DFT results

Within r2SCAN+rVV10 on rescaled rev-vdW-DF2 geometries, N_Si in TiSi(210) (Si/Ti-terminated, site depth 5.0 Å) (axes b < c < a) (remark: the same calculation in rev-vdW-DF2 missed its lab check on pure metals) is found to have a substitutional impurity formation energy (μ_N set by gaseous NH3 minus 3/2 H2, μ_Si by bulk solid Si) of 1.54 eV.

an isolated pair of neutral F and Re atoms (lowest electronic state found, head-on collision, by centre-of-mass energy) was studied in scalar-relativistic LDA (remark: not checked against measurements), where its distance of closest approach r0 at E = 300 eV equals 0.694 Å, its distance of closest approach r0 at E = 1000 eV equals 0.4967 Å and its distance of closest approach r0 at E = 3000 eV equals 0.3394 Å.

Mo(HN(CH3)2)(N(CH3)2)3N adsorbed on Mo/N-terminated β-Mo2N(001) was studied in r2SCAN+rVV10//rev-vdW-DF2 (remark: the same calculation in rev-vdW-DF2 missed its lab check; some starts fell apart, so it may be short-lived), where its energy of formation from Mo(s), CH4(g), NH3(g) and H2(g) equals 4.83 eV.

Within DFT-LDA, (Li, Sc)-codoped w-ZnO with Li on 4.17% and Sc on 4.17% of cation sites (zero external stress, random alloy modelled by one Zn44Li2Sc2O48 SQS) (remark: not checked against measurements) is found to have an open-circuit LA velocity along c, vL^D of 6.43 km s⁻¹.

antipolar o-Hf0.5Zr0.5O2 (Pbca) with Ce substituted at 6.25% of the cation sites (in-plane lattice fixed to the polar phase's (001) plane at -1% biaxial strain, most stable orientation of this phase, one Hf15Zr15Ce2O64 special quasirandom structure) was studied in r2SCAN+rVV10, where its effective number of nearest neighbors of Ce equals 6.8, its average first-shell bond length of Ce equals 2.257 Å, its effective number of nearest neighbors of Hf equals 6.9, its average first-shell bond length of Hf equals 2.132 Å, its effective number of nearest neighbors of Zr equals 6.8 and its average first-shell bond length of Zr equals 2.145 Å.

Within transition-state theory on HSE06-D3(BJ)//r2SCAN+rVV10, the reaction [C4H10O3P]* + Mo(PhEt)2 → [C4H10O3P]Mo(PhEt)* + PhEt (Mo(PhEt)2 = bis(ethylbenzene)molybdenum) at a full inhibitor layer of butylphosphonic acid (bound by BuPO3H2 + OH* → PC4H10O3* + H2O; 3.4 per nm²), less one molecule per cell, on amorphous SiO2 film surface with an areal OH density of 4.1/nm² (surface cell area 1.45 nm², p = 10 Pa) (remark: not checked against measurements; no saddle was found; one patch of a glass that a learned potential made; the products lie above the transition state; the slab has a lower form; with estimated vibrations) is found to have a common logarithm of the net per-site reaction rate in s⁻¹ at 150 °C, competition from other reactions ignored of -28.2, a common logarithm of the net per-site reaction rate in s⁻¹ at 250 °C, competition from other reactions ignored of -22.5 and a common logarithm of the net per-site reaction rate in s⁻¹ at 350 °C, competition from other reactions ignored of -18.7.

a freestanding (100)-oriented antipolar Pbca HfO2 thin film with a thickness of 6 cation layers (Miller indices referred to a 10.0 × 5.2 × 5.0 Å cell, under +3% biaxial strain, clean surfaces) was studied in PBEsol on r2SCAN+rVV10 geometries (remark: not checked against measurements), where its E_rel of the parent bulk at equal strain (ref. unstrained bulk m-phase, P21/c) equals 118.1 meV per cation.

the decomposition of adsorbed MoI to Mo and I adatoms on Mo(110) precovered with 14.3 × 10¹⁴ Si atoms/cm² (A = 1.12 nm²) was studied in harmonic transition-state theory on RPBE//rev-vdW-DF2 (remark: the surface itself rearranges; the layer rearranges into a higher form than its reference, and a lower one may exist), where its log10(k_rev/s⁻¹) at 300 °C, per site at unit coverages equals 13.1.

B on Mg's site next to interstitial H in MgO (Fm-3m) (in its lowest form at each charge) was studied in HSE06 hybrid DFT (remark: not checked against measurements), where its algebraically smallest eigenvalue of Pij, the elastic dipole tensor, in the 0 charge state (positive if the crystal expands) equals 1.2 eV, its intermediate eigenvalue of the elastic dipole tensor in charge state 0 (positive for lattice expansion) equals 1.2 eV and its maximum eigenvalue of the elastic dipole tensor Pij for q = 0 (positive = expansive) equals 11.7 eV.

In experiments on In4La3Ge (I4/mcm), a = 8.517, c = 11.902 Å (single crystal, single-crystal X-ray diffraction). Within r2SCAN meta-GGA, In4La3Ge (I4/mcm) is found to have a lattice constant a of 8.690 Å and a cell length c of 12.158 Å.

The etch step (*N)2TiF2 + H2O(g) → (*N)TiF2(OH) + *NH (H2O breaking the Ti-N back bond; once the site has reacted with 1 HF; Ti in place of the reacting Si atom; the site also has a dative bond to *NH2) on β-Si3N4(0001) with 6.0 × 10¹⁴ NH2/cm² and 6.0 × 10¹⁴ NH/cm² (in-plane cell area of 1.50 nm²) was studied in rev-vdW-DF2//r2SCAN+rVV10 (remark: r2SCAN+rVV10 missed its lab check on barriers), where its activation energy from the adsorbed state equals 0.55 eV, its ETS (relative to separated reactants) equals 0.05 eV and its Ea (reverse) equals 0.23 eV.

H bound to the N vacancy in Ti2CN (I4_1/amd) (hydrogen absorbed from gaseous H2 at a site bordered by 6 Ti, counting the cost of creating the vacancy by moving one N to its elemental phase) was studied in r2SCAN meta-GGA (remark: not checked against measurements), where its solution energy E_sol excluding zero-point energy equals 2.43 eV and its solution energy E_sol including zero-point energy equals 2.45 eV.

the gas-phase reaction e + SbClBr → SbBr + Cl⁺ + 2e was studied in r2SCAN-D4//ωB97X-D3(BJ) (remark: not checked against measurements), where its thermochemical onset at 0 K equals 16.27 eV.

one Re atom on free-standing monolayer graphene with a single-hexagon pore of six missing atoms was studied in RPBE on r2SCAN+rVV10 geometries (remark: the same calculation in r2SCAN+rVV10 missed its lab check; a second code binds it more weakly), where its E_bind at the most favourable binding site, free-atom reference, positive when bound equals 8.41 eV.

Within ωB97M(2)//PBE0-D3(BJ), the gas-phase reaction TiCl3(NHiPr) → TiHCl3 + HN=CMe2 (remark: not checked against measurements) is found to have a ΔH(298 K) of reaction of 221.2 kJ/mol.

Within DD-r2SCAN, substitutional S paired with F at an interstitial site in diamond cubic Si (ground-state configuration in each charge state) is found to have a charge-state +1 relaxation volume, Fermi level pinned to the valence band edge of 11.4 Å^3, a relaxation volume in charge state +1 with the Fermi level at the conduction band minimum of 8.7 Å^3, a rate of change of the formation energy with equibiaxial tensile strain in (001), charge +1, Fermi level at the top of the valence band of -89 meV/%, a strain derivative of the defect formation energy for uniaxial stress along [110] (tensile strain positive), charge state +1, EF at the VBM, minimum over defect orientations of -115 meV/% and a maximum strain derivative of the defect formation energy over orientations, uniaxial tension along [110], charge state +1, Fermi level at the VBM of 31 meV/%.

the gas-phase dissociative ionization e⁻ + RhCp(C2Me2)(CO) → RhCp(CO)⁺ + MeC≡CMe + 2 e⁻ (C2Me2: 2-butyne) was studied in r2SCAN-D4//ωB97X-D3(BJ) (remark: not checked against measurements), where its thermochemical onset at 0 K equals 8.87 eV.

P-4m2 Si3Ge containing P_Ge substitutional defects at 2.5×10²⁰ cm⁻³ (2.08% of all Ge sites) (long-range-ordered alloy, regularly spaced neutral dopants, constrained to the pristine r2SCAN cell, no SO coupling) was studied in r2SCAN meta-GGA (remark: not checked against measurements), where its Fermi energy measured from the bottom of the conduction band for rigid filling of the undoped host bands with as many electrons equals 0.253 eV and its rigid-band density of states at the Fermi level of the undoped host at the same electron concentration equals 2.5e+21 per eV per cm³.

An O atom (bonded to 1 Ga and 3 Zn at 1.90 to 2.09 Å) in amorphous oxide with a metal composition of In:Ga:Zn = 4:2:3 (melt-quench model no. 6, without defects) was studied in r2SCAN meta-GGA (remark: such values missed their lab check; a learned potential made the glass; the sign means little, as η is near 1), where its ¹⁷O C_Q equals -2.17 MHz and its asymmetry parameter η of the electric field gradient tensor equals 0.97.

Within ωB97M-V//ωB97X-D3(BJ), the gas-phase dissociation Rh(C5Me5)(cod) → Rh(C5Me5) + cod (cod: 1,5-cyclooctadiene) (remark: not checked against measurements) is found to have a ΔE_diss(0 K) of 3.64 eV.

A step running parallel to [011] on Al-terminated (100) terraces of AlNi (Pm-3m) (no reconstruction, monolayer-high) was studied in DFT (PBEsol) (remark: not checked against measurements; fitted to a few narrow terraces), where its step-step repulsion strength A (energy per length A/w² at step spacing w) equals 541 meV Å.

Within optB86b-vdW on r2SCAN geometries, Ni migration by the vacancy mechanism in CuAl2 (I4/mcm) (on Al's site, paired with a vacancy of Al) (remark: not checked against measurements) is found to have an Eb(solute–vacancy), with Eb > 0 for attraction of 0.24 eV.

the decomposition of adsorbed cyclic CH(SiCl2)CHCHCHCH to adsorbed cyclopentadienyl and adsorbed SiCl2 on the silicon-terminated (011) surface of PtSi (axes ordered b < a < c) was studied in r2SCAN+rVV10//rev-vdW-DF2 (remark: the same calculation in rev-vdW-DF2 missed its lab check), where its barrier height from the adsorbed reactant to the transition state equals 1.58 eV.

Within r2SCAN+rVV10, an unsupported (111) nanosheet comprising 5 cationic layers of orthorhombic Pca21-Hf0.5Zr0.5O2 (polar c axis, layer-by-layer Hf/Zr ordering, 6 adsorbed H2O per face per 45 Å² surface unit cell) (remark: not checked against measurements) is found to have an average bond length in cation layer 1 from the positive polar surface of 2.128 Å, an average bond length in cation layer 2 from the positive polar surface of 2.130 Å, an average bond length in cation layer 3 from the positive polar surface of 2.131 Å, an average bond length in cation layer 4 from the positive polar surface of 2.130 Å and an average bond length in cation layer 5 from the positive polar surface of 2.136 Å.

the reaction 3 MoO2Cl2(g) + 5 Si2Cl6(g) + 6 H2(g) → Mo3Si(s) + 9 SiCl4(g) + 6 H2O(g) was studied in CCSD(T) with measured sublimation enthalpies and rev-vdW-DF2's formation energy of the solid, where its reaction enthalpy at 298 K equals -8.84 eV.

Within DFT (PBEsol), TiO2:Hf (rutile, 1 Hf_Ti in 8 f.u.) ((001) film, -2% biaxial strain, space group C2/m, ideal rutile axes with a ≤ b) (remark: not checked against measurements) is found to have a lattice constant a of 4.538 Å, a b lattice parameter of 4.538 Å, a unit-cell dimension c of 3.016 Å, a V_cell/Z of 31.06 Å^3 and a largest departure of a unit-cell angle from 90° of 0.7 degrees.

Within r2SCAN-D4//ωB97X-D3(BJ), the gas-phase dissociative electron attachment e⁻ + SnH2(PMe3) → SnH2⁻ + PMe3 (remark: not checked against measurements) is found to have a thermochemical onset at 0 K of -0.02 eV.

An In atom (neighbours O at 2.08, 2.09, 2.13, 2.15 and 2.15 Å; nearest metal Zn at 2.88 Å; 4.83 Å from the defect) at an O vacancy (charge +1; the missing O was bonded to 1 In and 2 Zn; nearest metals Zn at 1.6 Å, Zn at 1.7 Å, Zn at 2.7 Å, In at 3.0 Å and In at 3.1 Å) in amorphous oxide with a metal composition of In:Ga:Zn = 1:1:4 was studied in HSE06 on r2SCAN geometries (remark: a learned potential made the glass; it may ionize in a larger cell; this form is never the stable one in HSE06), where its s-orbital spin population in the atom's PAW sphere equals 0.002 electrons, its l = 1 projected spin population in the atom's PAW augmentation sphere equals 0.001 electrons and its d-orbital spin population in the atom's PAW sphere equals 0.000 electrons.

Mo(CO)6 adsorbed on hydroxylated anatase TiO2(001), with 4.7 terminal OH per nm² (coverage 0.78 per nm², intact) was studied in r2SCAN+rVV10 (remark: the real surface's reconstruction is left out), where its substrate deformation energy E_def,sub equals 0.01 eV, its ΔE_def of the adsorbate equals 0.02 eV, its adsorbate-surface interaction energy relative to the deformed fragments equals -0.61 eV and its non-local van der Waals contribution to the adsorption energy equals -0.39 eV.

Si–N bond cleavage in the silicon nitride cluster model Si(NH2)2(OH)-NHSiH3 by HF with H3PO4 in aqueous solution (associative mechanism, 3 additional explicit waters, preformed etchant complex at 1 mol/L) was studied in ωB97M-V/C-PCM//B3LYP-D4 (remark: this method missed its lab check), where its Gibbs free energy of association of the separated reactants into the reactant complex at 25 °C equals 24.1 kJ/mol, its ΔG of the first intermediate (adduct) vs. separated reactants at 25 °C equals -68.7 kJ/mol, its G_rel(TS2) at 25 °C (Si–O bond making, isolated reactants = 0) equals -39.6 kJ/mol, its Gibbs free energy change from the separated reactants to the second intermediate, an adduct, at 25 °C equals -55.8 kJ/mol, its ΔG(INT3, adduct) vs. separated reactants at 25 °C equals -94.0 kJ/mol and its ΔG(TS4) vs. separated reactants (Si–N cleavage, 25 °C) equals -72.2 kJ/mol.

gaseous Si(CF3)2 (name: bis(trifluoromethyl)silicon) was studied in ωB97M-V//ωB97X-D3(BJ), where its contribution of silicon 3p atomic orbitals to the molecular orbital that loses an electron on vertical ionization equals 45 %, its contribution of silicon 3s atomic orbitals to the molecular orbital that loses an electron on vertical ionization equals 23 %, its contribution of fluorine 2p atomic orbitals to the molecular orbital that loses an electron on vertical ionization equals 15 %, its contribution of carbon 2p atomic orbitals to the molecular orbital that loses an electron on vertical ionization equals 8 %, its portion of the vertically ionised orbital falling outside the shells occupied in the free atoms equals 5 % and its r.m.s. radius of the orbital that loses an electron on vertical ionisation equals 1.7 Å.

The reaction Hf(NMe2)4 → Hf(NMe2)3* + NMe2* (Hf(NMe2)4 = tetrakis(dimethylamido)hafnium) at a full inhibitor layer of butyl(dimethylamino)dimethylsilane (bound by SiMe2(nBu)(NMe2) → SiC8H20N* + ½ H2; 1.3 per nm²) on clean Cu(111) surface (supercell area of 1.48 nm²) was studied in r2SCAN+rVV10 (remark: an unconfirmed saddle; the inhibitors move aside, over an unknown barrier), where its transition-state Bader charge of the reacting Hf atom equals 2.27 e and its transition-state Bader charge of the reacting N atom equals -1.15 e.